DFT results

## tetragonal NaZnAsO₄ [I-4], +2% [100] uniaxial strain
PBEsol results
strain energy per atom: 0.633 meV atom⁻¹
uniaxial stress σ (positive in tension): 0.715 GPa

## TaV2CN2 [Cm]
r2SCAN results
formation energy from the elements: -0.94 eV atom⁻¹

## NiAs-type CrSe
r2SCAN+SOC results
remark: not the ground state
density of electronic states g(E) within roughly 0.2 eV on either side of the Fermi level: 0.352 states/eV per atom
maximum spin magnetic moment on a single atom: 3.892 Bohr magnetons
largest magnitude of the atomic orbital moment μL: 0.004 Bohr magnetons
lab value: ordered moment 2.9 μB (powder, for Cr, in the basal plane, neutron diffraction)

## monoclinic MoP₂ [C2/m], biaxially strained by +3% in the (001) plane, cell otherwise fixed
PET-OMat-S (machine-learned potential) results
remark: without LO-TO splitting
highest optical phonon frequency at Γ: 402 1/cm

## hexagonal GaSi₅ [P-6m2], same cell size and shape as GaAl₅
HSE12s results
density of electronic states g(E) within roughly 0.2 eV on either side of the Fermi level: 0.383 states/eV per atom

## tetragonal ScIr₂NiB [P4/mmm]
SevenNet-0 (machine-learned potential) results
cell volume per atom: 14.0 Å³ per atom

## BaSrCa2Ge2 [Pmn21]
HSE06 results
calculated E_gap: 0.78 eV

## orthorhombic W₂AuPd₃ [Pmm2]
r2SCAN+D3(BJ)+SOC results
cell volume per atom: 15.0 Å³ per atom

## tetragonal Rb₂ZnCl₂Br₂ [I4/mmm]
LDA results
remark: without LO-TO splitting
highest optical phonon frequency at Γ: 223 1/cm

## tetragonal LaAg₂GeSi [I4mm], biaxially strained by -1.2% in the (001) plane
HSE06 results
cell volume per atom: 20.0 Å³ per atom

## rhombohedral H₃OCl [R3m]
DD-RSH-CAM results
calculated E_gap: 9.31 eV

## monoclinic MgZn₂Hg₃Se₄Te₂ [Cm]
SevenNet-l3i5 (machine-learned potential) results
formation energy from the elements: -0.48 eV atom⁻¹

## wurtzite-kesterite Ag₂ZnSnS₄, biaxially strained by -0.75% in the (001) plane
PET-MAD-S 1.6 (machine-learned potential) results
strain energy per atom: 0.547 meV atom⁻¹
average in-plane normal stress (+ tensile, − compressive): -0.515 GPa

## tetragonal Ba₆ZrSe₆S₂ [I4/mmm]
r2SCAN results
highest zone-center phonon frequency of the computed cell: 241.5 1/cm
mixing energy relative to Ba₆ZrS₈ and Ba₆ZrSe₈ in the Fm-3m structure: 8.226 meV atom⁻¹

## Pd3Te2 [R32]
PET-OMat-S (machine-learned potential) results
cell volume per atom: 21.9 Å³ per atom

## rhombohedral Hg₂Zn₅STe₆ [R3m]
PBEsol results
B0: 49 GPa